First-principles data

| Compound | Symmetry | System | Theory | Result | experiment |
|---|---|---|---|---|---|
| Hf3TiC2S2 | P-3m1 | - | r²SCAN | lattice constant a 3.336 Å; lattice constant c 23.62 Å; density 9.793 g/cm³; mean distance to the nearest neighbour 2.344 Å; shortest distance from Ti to its first shell of neighbours 2.201 Å; longest distance from Ti to its first shell of neighbours 2.201 Å | - |
| MgAg2SiTe4 | No. 121 | - | HSE | lattice constant a 6.283 Å; lattice constant c 12.70 Å; density 5.157 g/cm³; mean distance to the nearest neighbour 2.632 Å; shortest distance from Ag to its first shell of neighbours 2.785 Å; longest distance from Ag to its first shell of neighbours 2.785 Å | - |
| monoclinic BaBiO3 | C2/m | - | r²SCAN | lattice constant a 10.65 Å; lattice constant b 6.156 Å; lattice constant c 6.214 Å; density 7.881 g/cm³; mean distance to the nearest neighbour 2.262 Å; β of the conventional cell 125.3 ° | a = 6.182, b = 6.136, c = 8.663 Å (monoclinic distorted perovskite, ceramic, 300 K, X-ray powder diffraction, on the paper's own axes); BaBiO3 (orthorhombic): density = 7.88 g/cm³ |
| Ni3Cu2Ga | No. 65 | +3% [001] uniaxial strain | r²SCAN | lattice constant a 3.639 Å; lattice constant b 10.78 Å; lattice constant c 3.438 Å; density 9.185 g/cm³; mean distance to the nearest neighbour 2.477 Å; shortest distance from Ga to its first shell of neighbours 2.481 Å | - |
| Ni7Si | Fm-3m | -2.4% uniaxial strain along [111] | GGA-PBEsol | lattice constant a 6.899 Å; density 8.883 g/cm³; mean distance to the nearest neighbour 2.414 Å; shortest distance from Ni to its first shell of neighbours 2.414 Å; longest distance from Ni to its first shell of neighbours 2.464 Å; mean transverse strain 0.657 % | - |
| Mg2LaTaO6 | R-3 | at 7.5 GPa | r²SCAN | lattice constant a 5.498 Å; lattice constant c 14.10 Å; density 6.266 g/cm³; mean distance to the nearest neighbour 2.017 Å; shortest distance from La to its first shell of neighbours 2.381 Å; longest distance from La to its first shell of neighbours 2.381 Å | - |
| Si5GeC4 | Imm2 | - | r²SCAN | lattice constant a 3.159 Å; lattice constant b 16.44 Å; lattice constant c 4.592 Å; density 3.637 g/cm³; mean distance to the nearest neighbour 1.943 Å; shortest distance from C to its first shell of neighbours 1.890 Å | - |
| Hf2Pd3Au4 | No. 12 | +0.8% [010] uniaxial strain | r²SCAN | lattice constant a 9.316 Å; lattice constant b 4.029 Å; lattice constant c 8.699 Å; density 15.95 g/cm³; mean distance to the nearest neighbour 2.805 Å; shortest distance from Pd to its first shell of neighbours 2.755 Å | - |